First-principles data

Q: What does PBEsol give for CoZnK$_2$H$_6$ (P-3m1)?
A: The atomic volume is 12.7 Å3/atom.

Task: estimate the PET-OMat-S (machine-learned potential) result for La$_2$AsSe (C2/c).
Answer: atomic volume 29.1 Å3/atom

In experiments on LiAlO2 (P41212), the volume is 10.43 Å³/atom (345 K, diffraction).
Q: What does MACE-MPA-0 (machine-learned potential) give for lithium aluminate (I-42d) (I-42d-ordered)?
A: The atomic volume is 10.5 Å3/atom.

Q: What does rVV10 give for Mo$_3$NbSSe$_7$ (P3m1) (-0.8% isotropic strain within the (0001) plane)?
A: The atomic volume is 21.1 Å3/atom.

Q: What does PET-OMat-S (machine-learned potential) give for Si2CP4 (Aea2)?
A: The atomic volume is 20.8 Å3/atom.

Task: estimate the PBEsol result for Pd$_2$La$_3$Ge$_4$ (C2/m) (-1% uniaxial strain parallel to [010]).
Answer: atomic volume 22.4 Å3/atom

Task: estimate the HSE06 result for Sc$_4$CSeS$_2$ (P-1).
Answer: atomic volume 17.0 Å3/atom

Task: estimate the AM05 result for rhombohedral BiAlO3 (R3c).
Answer: atomic volume 11.0 Å3/atom

Q: What does r2SCAN give for VHf$_6$Sb$_2$ (P-62m)?
A: The atomic volume is 21.0 Å3/atom.

Task: estimate the HSE06 result for AuLaS$_2$ (Pc) (remark: doubtful).
Answer: atomic volume 28.6 Å3/atom

Task: estimate the PBEsol result for HfMg$_2$AsO$_6$ (R3).
Answer: atomic volume 10.9 Å3/atom

Task: estimate the PET-OMat-S (machine-learned potential) result for Cu$_{12}$NbTi$_2$ (I4/m).
Answer: atomic volume 12.8 Å3/atom

Q: What does PBEsol give for CoYSm (Immm) (remark: doubtful)?
A: The atomic volume is 24.4 Å3/atom.

Task: estimate the GAM result for Zr2CoNi (Amm2).
Answer: atomic volume 16.8 Å3/atom

Q: What does PBEsol give for Cd$_5$Mg$_2$S$_5$Se$_2$ (Cm)?
A: The atomic volume is 25.0 Å3/atom.

Task: estimate the OFR2 result for Co3Ga (Fm-3m).
Answer: atomic volume 11.0 Å3/atom

As measured, C10F8 (P21/c) at ambient pressure has a volume of 11.76 Å³/atom (100 K, diffraction).
Q: What does PET-OMat-S+D3(BJ) (machine-learned potential) give for C$_{10}$F$_8$ (P2$_1$/c) (pressurized to 0.5 GPa)?
A: The atomic volume is 12.4 Å3/atom.

Task: estimate the r2SCAN result for Nb$_2$LiNaS$_4$ (P-3m1).
Answer: atomic volume 16.9 Å3/atom

In the lab, ZrTe (P-6m2) shows a volume of 23.63 Å³/atom (diffraction).
Task: estimate the PET-OMat-S (machine-learned potential) result for ZrTe (I41md).
Answer: atomic volume 24.3 Å3/atom

Q: What does rev-vdW-DF2 give for GeGa$_2$Te$_4$ (R-3m)?
A: The atomic volume is 27.0 Å3/atom.

Q: What does PBEsol give for Y$_5$Ge$_2$O$_{12}$ (C2/m)?
A: The atomic volume is 12.5 Å3/atom.

Q: What does PBEsol give for Ta7CrAu4 (I4mm)?
A: The atomic volume is 16.9 Å3/atom.

Q: What does PBEsol give for ZrSc$_4$O (C2/c) (+3% uniaxial strain parallel to [100])?
A: The atomic volume is 19.4 Å3/atom.

Task: estimate the r²SCAN+rVV10 result for Cu$_5$Ni$_4$ (I4/mmm).
Answer: atomic volume 10.8 Å3/atom

Q: What does r2SCAN give for Sr4MgZnSb4 (Cm) (+1.5% biaxial strain in the (001) plane)?
A: The atomic volume is 33.8 Å3/atom.

Q: What does PET-MAD-S 1.6 (machine-learned potential) give for WTaCN (P3m1) (remark: doubtful: it relaxed to a cell whose proportions differ from the given one's by over 8%)?
A: The atomic volume is 10.8 Å3/atom.

Task: estimate the PBEsol result for double perovskite NbLa$_2$LiO$_6$.
Answer: atomic volume 12.7 Å3/atom

Q: What does rev-vdW-DF2 give for GaFeI$_6$ (Cm)?
A: The atomic volume is 42.1 Å3/atom.

Task: estimate the PBEsol result for AlZr$_2$O (P6$_3$/mmc).
Answer: atomic volume 15.7 Å3/atom

As measured, WO3 (P21/c) has a volume of 13.22 Å³/atom (diffraction).
Task: estimate the rVV10 result for WO3 (P6/mmm).
Answer: atomic volume 11.1 Å3/atom

Q: What does mBEEF give for Al$_2$Rh$_2$Y (I4/mmm)?
A: The atomic volume is 17.6 Å3/atom.

Task: estimate the r²SCAN-L result for AlMo$_4$Ti$_5$ (P4/mmm).
Answer: atomic volume 16.0 Å3/atom